| formula | space group | system | functional | remark | result | experiment |
|---|---|---|---|---|---|---|
| tetragonal V12MoRu3 | P4/mmm | - | r2SCAN meta-GGA | - | resistivity times mean free path along worst axis 11.9 ×10⁻¹⁶ Ω m² | - |
| tetragonal Ti2FeNiIr2Al2 | P-4m2 | - | r2SCAN meta-GGA | - | largest spin moment within a sphere 1.45 μB | - |
| tetragonal K2PtNpO6 | I4/mmm | - | r2SCAN meta-GGA | - | interband ε2 (3 eV) 1.9; interband ε2 (5 eV) 2.4 | - |
| CaNiAl6 | P4/mmm | - | r2SCAN meta-GGA | metallic, and in good metals electrons carry most of the heat | bulk over shear modulus 1.69; longitudinal sound speed 7.05 km/s; transverse sound speed 4.05 km/s; mean sound speed 4.50 km/s; Debye temperature 509 K; minimum lattice thermal conductivity 1.2 W/(m K) | - |
| orthorhombic Co2NiIr3 | Cmmm | - | r2SCAN meta-GGA | - | site moments (Ni) -0.71 μB | - |
| Ta5Cr4Ru | P4/mmm | 99Ru Mössbauer spectrum | r2SCAN meta-GGA | - | isomer shift against Ru metal (Ru) 0.02 mm/s; quadrupole coupling (Ru) -0.21 mm/s; field gradient Vzz (Ru) -2.69 ×10²¹ V/m²; field gradient's asymmetry (Ru) 0.00 | - |
| orthorhombic HfAsSe | Immm | - | r2SCAN meta-GGA | - | field gradient Vzz (Hf) -8.30 ×10²¹ V/m²; field gradient's asymmetry (Hf) 0.53; quadrupole coupling size (Hf) 677 MHz; highest NQR line (Hf) 141 MHz; field gradient Vzz (As) 21.6 ×10²¹ V/m²; field gradient's asymmetry (As) 0.40 | - |
| Ca2InTaO6 | C2/m | - | r2SCAN meta-GGA | - | electron mass (at 22° from the normal to the ab plane) 0.59 m_e; electron mass (along b) 0.65 m_e; electron mass (at 2° from [10−1]) 0.75 m_e | - |
| Sc2MgIr3 | Cmmm | - | r2SCAN meta-GGA | - | reflectance (450 nm) 42 %; reflectance (550 nm) 54 %; reflectance (633 nm) 62 %; reflectance (650 nm) 63 % | - |
| cubic Ba6UO8 | Fm-3m | - | r2SCAN+U | - | bulk modulus 70 GPa | - |
| MgZn2-type ScOs2 | - | - | r2SCAN meta-GGA | - | states at the Fermi level per eV per atom of its element (Sc 3d) 0.48; states at the Fermi level per eV per atom of its element (Os 5d) 0.96 | - |
| orthorhombic HfNb3C4 | Cmmm | - | r2SCAN meta-GGA | - | absorption of a small sphere in water (400 to 700 nm) 18 μm²/μm³; absorption of a small sphere in water (700 to 1350 nm) 8.4 μm²/μm³ | - |
| monoclinic Co2PdPt8 | C2/m | - | r2SCAN meta-GGA | - | electrons per atom (filled shells, Co 3d) 7.6; band centre from the Fermi level (filled shells, Co 3d) -2.80 eV; electrons per atom (filled shells, Pd 4d) 9.3; band centre from the Fermi level (filled shells, Pd 4d) -2.82 eV; electrons per atom (filled shells, Pt 5d) 9.0; band centre from the Fermi level (filled shells, Pt 5d) -3.43 eV | - |
| monoclinic CuZn2F8 | C2/m | - | r2SCAN meta-GGA | - | mean Bader basin volume (Cu) 6.7 Å³; mean Bader basin volume (Zn) 8.2 Å³; mean Bader basin volume (F) 12.5 Å³ | - |
| C3H7CdCl2NO2 | Pna21 | - | r2SCAN+rVV10 | - | volume 10.6 Å³ per atom | volume = 11.19 Å³/atom (293 K, diffraction) |
| monoclinic Ba2CuPO | P21/m | - | r2SCAN meta-GGA | - | elastic constant (C44) 32.4 GPa; elastic constant (C55) 26.5 GPa; elastic constant (C66) 25.2 GPa; elastic constant (C15) -3.7 GPa; elastic constant (C25) 0.3 GPa; elastic constant (C35) 5.4 GPa | - |